Simulation summary

Crystal & Symmetry & System & lab value & Theory & Remark & Result \\
\hline
B2O3 & R-3c & isolated sheet, thickness 1 layer & - & rev-vdW-DF2 & - & cleavage energy 0.25 J/m² \\
AlScY2O6 & R3 & - & - & PBEsol & - & volume 12.0 Å³ per atom \\
VO2 & - & slab cut parallel to the (100) plane, approx. thickness 11 Å, S instead of the outermost O & - & PBE & - & density of states within about 0.2 eV of the Fermi level 0.454 states/eV per atom; spin polarisation near the Fermi level 80.74 %; largest spin moment on one atom 1.278 μB \\
Sn4HfS7Se3 & P1 & substitutional tellurium on the selenium site (site 1 of 3), on 1 of 6 sublattice sites & - & PBE & doubtful: it includes the strain energy of another functional's geometry & substitution energy 0.49 eV \\
In6Se5S & Cm & - & - & MACE-MPA-0+D3(BJ) (machine-learned potential) & - & lowest optical phonon at the zone centre (negative if imaginary) 44.54 cm⁻¹ \\
NbYO4 & Imm2 & (010)-oriented surface, 6.6-Å-thick slab & - & PBE & - & ionization potential 6.70 eV \\
NbTaMgO6 & P-42_1m & - & - & MACE-MPA-0 (machine-learned potential) & - & volume 11.8 Å³ per atom \\
Sr2HfZrO6 & I4/m & Ca substituting for Sr, 1 in 6 & - & PBEsol & - & lattice constant a 5.704 Å; lattice constant c 8.278 Å; mean distance from the doped site to its 8 nearest neighbours 2.669 Å; change in volume per atom -0.909 % \\
PdAs2 & C2/c & - & - & PBE & - & mean electron effective mass 0.20 electron masses \\
GaAlN2 & Pmc21 & (010) surface, 5.4 Å film & - & PBE+D3(BJ) & doubtful: it includes the strain energy of another functional's geometry & surface energy 1.95 J/m² \\
tetragonal HfO2 & - & (100)-oriented surface, 7.1-Å-thick slab & bulk HfO2 (phase not stated): band gap = 5.8 eV (approximate) & HSE06@PBE & - & calculated band gap 5.52 eV \\
ordered Sn0.5Ge0.5O2 & Cmmm & (100)-oriented surface, 12.9-Å-thick slab & - & RPBE & doubtful: it includes the strain energy of another functional's geometry & surface energy 0.78 J/m² \\
antifluorite Li2Te & - & substitutional arsenic on the tellurium site, 25% As substitution & - & LDA & doubtful & net spin moment of the cell 0.463 μB; largest spin moment on one atom 0.093 μB \\
PtNiCo2Nb2Si4 & C222 & - & - & PBEsol & - & density 8.426 g/cm³; mean distance to the nearest neighbour 2.338 Å; lattice constant a 5.138 Å; lattice constant b 10.00 Å; lattice constant c 5.136 Å; mean distance from Ni to its 4 nearest neighbours 2.198 Å \\
Nb & - & (001)-oriented surface, 6.6-Å-thick slab & - & rev-vdW-DF2 & - & density of states within about 0.2 eV of the Fermi level 1.861 states/eV per atom \\
GeSiN2O & Cm & (010)-oriented surface, 4.5-Å-thick slab & - & HSE03 & - & calculated band gap 1.48 eV \\
Nb2TiZrN4 & C2/m & (010)-oriented surface, 6.3-Å-thick slab & - & PET-MAD-S 1.6 (machine-learned potential) & - & surface energy 2.64 J/m² \\
YScAl2N4 & P2/m & Si substituting for Al (site 1 of 2), 1 in 8 & - & LDA & - & substitution energy 1.89 eV \\
Cr2Si2TeS5 & - & isolated sheet & - & WC & not the ground state & net magnetic moment 0.60 μB per atom \\
Ga5P2As2Sb & Imm2 & (100)-oriented surface, 4.0-Å-thick slab & - & PBEsol & - & electron affinity 3.84 eV \\
GaTl2InSe4 & P2/m & (110)-oriented surface, 6.8-Å-thick slab & - & PBEsol & - & calculated band gap 1.24 eV \\
TeSe5 & P1 & - & - & PBEsol & - & energy of mixing from Te and Se in the P3121 structure -3.134 meV/atom \\
4H-Ge & P63/mmc & (10-10) surface, 13.9 Å film, hydrogen-capped & - & PBEsol & - & calculated band gap 0.51 eV \\
NbZrHfN3 & Imm2 & (010)-oriented surface, 8.9-Å-thick slab & - & LDA & - & density of states within about 0.2 eV of the Fermi level 0.398 states/eV per atom \\
VSc2N3 & P-3m1 & (10-10)-oriented surface, 8.0-Å-thick slab & - & PBE & - & work function 2.96 eV \\
tetragonal TiPbO3 & P4mm & neutral oxygen monovacancy (next to 1 Ti), 30 atoms per supercell, pure elements as reference & - & SevenNet-0+D3(BJ) (machine-learned potential) & - & formation energy 4.81 eV \\
ordered MoSe1.5Te0.5 & P-3m1 & - & MoSe1.5Te0.5 (alloy, P63/mmc): optical gap = 1.42 eV (1 layer, photoluminescence peak) & r²SCAN+rVV10 & - & calculated widest gap near the Fermi level 0.520 eV; calculated gap between filled and empty levels 0.520 eV \\
vacancy-ordered double perovskite SnCs2Br6 & Fm-3m & (111)-oriented surface, 12.5-Å-thick slab & - & RPBE & - & ionization potential 6.05 eV \\
CrTiO4 & Pmn2_1 & (100)-oriented surface, 5.8-Å-thick slab & - & r2SCAN & - & electron affinity 5.55 eV \\
Ca2Pd2In & C2/c & - & - & r2SCAN & - & density of states within about 0.4 eV of the Fermi level 0.402 states/eV per atom \\
C54 TiSi2 & Fddd & (001) surface, 8.5 Å film & - & PBE & - & density of states within about 0.2 eV of the Fermi level 0.741 states/eV per atom \\
BiSbTe3 & - & isolated sheet & - & rSCAN & - & ionization potential 5.44 eV \\